r²SCAN run on Hf4N3O (space group Cmmm) finished: density of states within about 0.2 eV of the Fermi energy = 0.326 states/eV per atom
r²SCAN run on In4GaN5 (space group Imm2) finished: lowest zone-center optical phonon frequency (negative if imaginary) = 77.91 cm-1, average κ_L at 300 K = 55.32 W/m-K, mean phonon thermal conductivity κ_ph at 300 K, excluding phonon-isotope scattering = 56.24 W/m-K; vs expt.: In0.80Ga0.20N (alloy, P63mc): thermal conductivity = 5.1 W/(m K) (film, 302 nm, 295 K, time-domain thermoreflectance)
vdW-DF-cx run on Pd4ZnCuAl2 (space group Cmmm) finished: density of states within about 0.2 eV of the Fermi energy = 0.308 states/eV per atom
PBEsol run on BaCaTe2 (space group R3m) finished: enthalpy of formation = -1.66 eV per atom